Formula, Space group, System, Method, Result, measured
ordered Hf₀.₂₅Zr₀.₂₅Ti₀.₅Si, No. 6, -, GGA-PBEsol, density of states within about 0.2 eV of the Fermi level 0.278 states/eV per atom; shear modulus (Hill average) 103.1 GPa; Young's modulus (Hill average) 253.2 GPa; Poisson's ratio (Hill average) 0.228; longitudinal speed of sound in a polycrystal 6.820 km/s; transverse speed of sound in a polycrystal 4.047 km/s, -
indium tantalate (InTaO₄), No. 12, [010] axis strained uniaxially by +1.5%, r2SCAN+D3(BJ), lowest optical phonon at the zone centre (negative if imaginary) 60.11 cm⁻¹; mean electronic relative permittivity 3.917; long-wavelength refractive index (mean over directions) 1.979, -
ZrCu₂In, No. 225, at a pressure of 2 GPa, LDA, volume 15.2 Å³/atom, ZrCu2In (Fm-3m) at ambient pressure: volume = 16.15 Å³/atom (diffraction)
In₂GaPSb₂, No. 8, -, PET-OMat-S (machine-learned potential), highest zone-centre vibration of the computed cell 314.8 cm⁻¹, -